First-principles data

VTe (vanadium monotelluride) [Cmcm, No. 63] ((001) in-plane biaxial strain of +1%) was studied in HSE12s, where its calculated E_gap equals 0.48 eV.
ordered W0.5Mo0.5SSe [P-6m2, No. 187] was studied in r2SCAN+rVV10, where its calculated E_gap equals 0.60 eV. Experiment gives W0.5Mo0.5SSe (alloy, P63/mmc) an optical gap of 1.74 eV (nanostructure, UV-Vis absorbance).
Sn2GePb5 [Imm2, No. 44] was studied in hybrid DFT (HSE06), where its calculated E_gap equals 0.00 eV.
wurtzite-derived β-copper gallium oxide (uniaxial [001] strain of -2.4%, laterally clamped) was studied in hybrid DFT (HSE06), where its calculated E_gap equals 1.29 eV. Measurements on unstrained CuGaO2 (Pna21) find a band gap of 1.47 eV (powder, diffuse reflectance absorption edge).
Pd2Ti [I4/mmm, No. 139] (at 15 GPa) was studied in WC, where its calculated E_gap equals 0.00 eV.
U2N2Te [P-3m1, No. 164] was studied in HSE03, where its calculated E_gap equals 0.00 eV.
AlZn2Zr5 [I4/mmm, No. 139] was studied in BEEF-vdW, where its calculated E_gap equals 0.00 eV.
Within DFT (r2SCAN), Ba7In3O2 [Cmmm] is found to have a calculated E_gap of 0.00 eV.
Within DFT (r2SCAN), CoVSb [F-43m, No. 216] (collinear uudd ordering) is found to have a calculated E_gap of 0.00 eV.
Within DFT-PBEsol, wolframite-type gallium tantalate ((010) in-plane biaxial strain of -1%) is found to have a calculated E_gap of 3.55 eV. Measurements on unstrained GaTaO4 (P2/c) find a band gap of 4.61 eV (powder, diffuse reflectance).
Cu2TeS [Cmc21] was studied in HSEsol, where its calculated E_gap equals 0.00 eV.
Within hybrid DFT (HSE06), MgAg2Cl2Br2 [Cmmm, No. 65] is found to have a calculated E_gap of 2.62 eV.
Ba2AlNbO6 (barium aluminum niobate) [Fm-3m, No. 225] ((111) in-plane biaxial strain of -1%) was studied in hybrid DFT (HSE06), where its calculated E_gap equals 4.61 eV.
Within B3PW91, β-cristobalite-type germanium oxide [I-42d, No. 122] is found to have a calculated E_gap of 6.02 eV. In experiments on GeO2 (rutile, P42/mnm), the band gap is 4.68 eV (10 K, optical absorption).
Within MS2, a 2D sheet of ordered GaTe0.25Se0.25S0.5 (uniaxially strained by -0.75% along a shortest lattice vector) is found to have a calculated E_gap of 1.76 eV.
Within hybrid DFT (HSE06), Pt2Cr [Cm, No. 8] is found to have a calculated E_gap of 0.00 eV.
Bi8O8Te3S [P4/mmm, No. 123] (under +4.5% shear between [110] and [001]) was studied in DFT-PBEsol, where its calculated E_gap equals 0.00 eV.
VSc2AsO8 [Amm2, No. 38] was studied in evGW0@r2SCAN, where its calculated E_gap equals 6.32 eV.
Within hybrid DFT (HSE06), MgVO3 [Cmcm] (+2.4% biaxial strain in the (100) plane) is found to have a calculated E_gap of 3.97 eV.
Ir2VTa3 [Fmm2, No. 42] (keeping the Ta3VCo2 lattice) was studied in hybrid DFT (HSE06), where its calculated E_gap equals 0.00 eV.
Within PBEsol+D3(BJ), Hg4Cd2S5Se [P3m1, No. 156] is found to have a calculated E_gap of 0.00 eV.
alpha-O [C2/m] was studied in r2SCAN0, where its calculated E_gap equals 5.71 eV.
Within DFT-PBEsol, Ga3ZnTi2 [Cmmm, No. 65] (-1% uniaxial strain parallel to [100]) is found to have a calculated E_gap of 0.00 eV.
Within hybrid DFT (HSE06), Ni2Pd2TiHf2Sb4 [Pm, No. 6] (at 4 GPa) is found to have a calculated E_gap of 0.00 eV.